First-principles data

formula  space group  system  functional  remark  result  experiment
GaNbO4  I-4  -  PET-OMAD-S (machine-learned potential)  -  elastic constant C44 22.77 GPa; Poisson's ratio (Hill average) 0.414; longitudinal speed of sound in a polycrystal 6.679 km/s; transverse speed of sound in a polycrystal 2.556 km/s; elastic Debye temperature 295.1 K  -
AgGaSe2O8  C2/m  -  WC  -  calculated band gap 1.3 eV  -
CaPbO3  C2/m  -  GGA-PBEsol  -  mean electron mass 0.30 electron masses  -
alpha-cristobalite GeO2  -  (100)-plane biaxial strain: -1%  r²SCAN  -  energy relative to the unstrained cell 0.500 meV/atom; mean in-plane stress, positive in tension -0.552 GPa  -
GaAl3N4  P3m1  at 15 GPa  HSEsol  -  calculated smallest direct gap 5.195 eV  Al0.75Ga0.25N (alloy, wurtzite, P63mc): band gap = 5.25 eV (film, 300 K, deep-UV photoluminescence)
LaAgZnSb2  P3m1  -  r²SCAN  -  volume 27 Å³ per atom  -
zincblende HgSe  F-43m  uniaxially strained by -1% along [111]  DFT-LDA  -  energy relative to the unstrained cell 0.516 meV/atom; uniaxial stress, positive in tension -0.594 GPa  -
BaCu2P4  Fddd  -  HSE  -  lowest optical phonon at the zone centre (negative if imaginary) 24.79 cm⁻¹  -
Mg2Cd3S3Te2  R3m  uniaxially strained by +1.6% along [11-20]  r²SCAN  without LO-TO splitting  top optical phonon 367 cm⁻¹  -
In2Ga3AsP4  R3m  -  r²SCAN  -  lowest optical phonon at the zone centre (negative if imaginary) 40.53 cm⁻¹; mean lattice thermal conductivity at 300 K 22.98 W/(m K); lattice thermal conductivity across the c axis at 300 K 26.32 W/(m K); mean lattice thermal conductivity at 300 K with a single isotope of each element 23.41 W/(m K)  -
TaWCN  Pm  -  GGA-PBEsol  -  lattice constant a 5.061 Å; lattice constant b 2.845 Å; lattice constant c 5.830 Å; density 15.46 g/cm³; mean distance to the nearest neighbour 2.191 Å; β of the conventional cell 90.16 °  -
Sr2Sc3InO8  Cm  (100)-plane biaxial strain: +1.5%  GGA-PBEsol  without LO-TO splitting  top optical phonon 629 cm⁻¹  -